Simulation summary

Task: estimate the DFT-PBEsol result for tetragonal InHCl in I4/mmm, no. 139 (at a pressure of 4 GPa) (remark: doubtful: two programs disagree under PBEsol; without LO-TO splitting).
Answer: highest optical phonon frequency at Γ 4017 cm-1

Task: estimate the BEEF-vdW result for orthorhombic SnSbSe in Pmn2$_{1}$, no. 31.
Answer: DOS within ~0.2 eV of E$_{F}$ 0.467 states/eV per atom

Task: estimate the DFT-PBEsol result for tetragonal HfZr$_{2}$TiO$_{8}$ in I$\bar{4}$2m, no. 121 (under biaxial strain of +1% in the (001) plane).
Answer: mean atomic volume 11.0 Å³ per atom

Task: estimate the DFT-HSE06 result for tetragonal Cs$_{2}$TeBr$_{4}$I$_{2}$ in I4/mmm, no. 139.
Answer: theoretical bandgap 2.28 eV
When Cs2TeBr4I2 (alloy, Fm-3m) is measured, the optical gap is 1.73 eV (300 K, UV-visible absorption onset).

Task: estimate the DFT-r2SCAN result for trigonal Zn$_{2}$Hg$_{2}$SeTe$_{3}$ in P3m1, no. 156 (under biaxial strain of -1.6% in the (10$\bar{1}$0) plane).
Answer: c lattice constant 14.32 Å, density 6.867 g/cm^3, mean distance to the closest neighbouring atom 2.642 Å, smallest first-neighbour distance of zinc 2.626 Å, longest Zn–X distance (X = first-shell neighbor) 2.684 Å and strain perpendicular to the (10$\bar{1}$0) plane 1.589 %

Task: estimate the DFT-HSE06 result for orthorhombic Be$_{2}$Cd$_{2}$SeTe$_{3}$ in Amm2, no. 38.
Answer: theoretical bandgap 1.85 eV

Task: estimate the DFT (LDA) result for cubic barium fluorogermanate in Fm$\bar{3}$m, no. 225.
Answer: ν$_{H}$ 0.369

Task: estimate the DFT-PBEsol result for LaRuGeN in P4/nmm.
Answer: ΔE$_{f}$ -0.82 eV atom⁻¹

Q: What does DFT-HSE06 give for YLuAgO2 in I4mm?
A: The mean atomic volume is 17.8 Å³ per atom.

Task: estimate the DFT-r2SCAN result for Sr2Ca2I3Br5 in Cm.
Answer: reciprocal of the direction-averaged inverse hole effective mass 1.012 m_e

Task: estimate the PET-MAD-S 1.6 (machine-learned potential) result for rhombohedral NaLaSe$_{2}$ in R$\bar{3}$m, no. 166.
Answer: mean atomic volume 28.2 Å³ per atom

Q: What does DFT-r2SCAN give for tetragonal ZrGa$_{2}$Al in P4/mmm, no. 123 (remark: doubtful)?
A: The average electron speed at the Fermi level is 7.346 10⁵ m/s.